Computed values

GGA-PBE run on 4H-germanium, under 6 GPa finished: cell volume per atom = 22.0 Å^3/atom [lab value: Ge (Fd-3m) at ambient pressure: volume = 22.64 Å³/atom (298 K, diffraction)]
GGA-PBE run on cubic germanium telluride (Fm-3m) finished: calculated electronic band gap = 0.29 eV [lab value: GeTe (amorphous): optical gap = 0.7 eV (amorphous)]
r2SCAN meta-GGA run on Ga2AlBN4 (Cm), under 4.5 GPa finished: CBM effective mass = 0.29 m_0
GGA-PBE run on Ti3VB4 (Pm) (remark: without LO-TO splitting) finished: highest optical phonon frequency at Γ = 786 cm^-1